| Compound | Space group | expt. | Theory | Result |
|---|---|---|---|---|
| wurtzite-stannite copper zinc silicon sulfide | - | a = 7.437, b = 6.4, c = 6.139 Å (296 K, diffraction, on the paper's own axes) | AM05 | lattice constant a 7.296 Å; lattice constant b 6.366 Å; lattice constant c 6.080 Å |
| strontianite (strontium carbonate) | Pnma, No. 62 | a = 5.11 Å (oP20, on the paper's own axes) | r2SCAN+rVV10 | lattice constant a 5.915 Å; lattice constant b 5.099 Å; lattice constant c 8.399 Å |
| potassium hydride | Fm-3m, No. 225 | a = 5.708 Å (fcc) | r2SCAN+rVV10 | lattice constant a 5.619 Å |
| smithsonite (zinc carbonate) | - | a = 4.653 Å (smithsonite) | SCAN | lattice constant a 4.640 Å; lattice constant c 14.903 Å |
| tetragonal LaC2 | I4/mmm | a = 3.93, c = 6.57 Å (CaC2 type) | r2SCAN meta-GGA | lattice constant a 3.967 Å; lattice constant c 6.589 Å |
| barium manganese arsenide | I4/mmm, No. 139 | a = 4.154, c = 13.415 Å (tetragonal ThCr2Si2-type, 10 K, neutron powder diffraction) | revTPSS | lattice constant a 4.061 Å; lattice constant c 13.239 Å |
| trimanganese silicide | Fm-3m, No. 225 | a = 5.72 Å (D0_3) | PBE0 | lattice constant a 6.187 Å |
| monoclinic tungsten violet oxide | - | a = 18.329, b = 3.784, c = 14.037 Å (polycrystal, powder X-ray diffraction, on the paper's own axes) | B3LYP | lattice constant a 14.137 Å; lattice constant b 3.796 Å; lattice constant c 17.833 Å; cell angle β 110.57 degrees |
| filled skutterudite LaFe₄Sb₁₂ | - | a = 9.148 Å (polycrystal, powder X-ray diffraction) | DFT-LDA | lattice constant a 8.981 Å |
| ScNi | Pm-3m, No. 221 | a = 3.171 Å (polycrystal, X-ray diffraction) | DFT (PBEsol) | lattice constant a 3.122 Å |
| strontium copper oxychloride | I4/mmm, No. 139 | a = 3.972, c = 15.613 Å (K2NiF4-type body-centred tetragonal, 300 K, neutron diffraction) | r2SCAN+D3 | lattice constant a 3.947 Å; lattice constant c 15.569 Å |
| C15 GdFe₂ | - | a = 7.43 Å (MgCu2 type, powder, X-ray diffraction) | PBE0 | lattice constant a 7.531 Å |